{"formula": "Ba8RhPd2In", "sg": "P2/m", "xc": "r²SCAN", "saturation magnetization [T]": 0.016, "spin polarization at the Fermi level [%]": -12}
{"formula": "Na3YPu2S6", "sg": "C2/m", "xc": "r²SCAN", "saturation magnetization [T]": 0.41}
{"formula": "Tl3LaNp2Se6", "sg": "C2/m", "xc": "r2SCAN+rVV10", "saturation magnetization [T]": 0.25}
{"formula": "Fr2NbIBr5", "sg": "I4mm", "xc": "r2SCAN+rVV10", "saturation magnetization [T]": 0.035}
{"formula": "quadruple perovskite CaCu3Ru4O12", "xc": "r²SCAN", "saturation magnetization [T]": 0.29, "spin polarization at the Fermi level [%]": -100}
{"formula": "La5Co2Te", "sg": "I4/mcm", "xc": "r²SCAN", "saturation magnetization [T]": 0.011, "spin polarization at the Fermi level [%]": -10}
{"formula": "L10 NiPd", "xc": "r²SCAN", "saturation magnetization [T]": 0.55, "spin polarization at the Fermi level [%]": -80}
{"formula": "MnAuSb", "sg": "F-43m", "xc": "r²SCAN", "saturation magnetization [T]": 0.69, "spin polarization at the Fermi level [%]": 11}
{"formula": "Ni6Co3S8", "sg": "Imm2", "xc": "r²SCAN", "saturation magnetization [T]": 0.087, "spin polarization at the Fermi level [%]": 35}
{"formula": "Rb2CoPu3O12", "sg": "P-1", "xc": "r2SCAN+U", "saturation magnetization [T]": 0.37}
{"formula": "Ba6AuIn2", "sg": "P21/c", "xc": "r²SCAN", "saturation magnetization [T]": 0.028, "spin polarization at the Fermi level [%]": -79}
{"formula": "Na3GdBr6", "sg": "P21/c", "xc": "r2SCAN+rVV10", "saturation magnetization [T]": 0.28}
{"formula": "Ti2Co4Ga3", "sg": "P-3m1", "xc": "r²SCAN", "saturation magnetization [T]": 0.49, "spin polarization at the Fermi level [%]": 31}
{"formula": "La3CoSn2", "sg": "Pnma", "xc": "r²SCAN", "saturation magnetization [T]": 0.006, "spin polarization at the Fermi level [%]": -60}
{"formula": "AgPdF6", "sg": "Cc", "xc": "r²SCAN", "saturation magnetization [T]": 0.11}
{"formula": "MnPtGa", "sg": "P-6m2", "xc": "r²SCAN", "saturation magnetization [T]": 1.06, "spin polarization at the Fermi level [%]": -20, "observed": "MnPtGa (P63/mmc): net moment 1.1 μB/atom (saturated by a field of about 0.5 T along c, from 2 to 50 K, by magnetometry, on a single crystal)"}